Computed values

With r2SCAN, we obtain for Ba2Mg3Si4 (C2/m) a cell volume per atom of 24.3 Å^3/atom.

Measurements on Zr3N4 (I-43d) find a volume of 10.94 Å³/atom (diffraction). Calculations on trizirconium tetranitride (Pnma, orthorhombic) with r2SCAN yield a cell volume per atom of 12.4 Å^3/atom.

With r2SCAN, we obtain for MoFeP (Pnma, orthorhombic) a cell volume per atom of 11.9 Å^3/atom.

With r2SCAN, we obtain for a random alloy of TaVO5 (C2/c, monoclinic) a cell volume per atom of 11.2 Å^3/atom.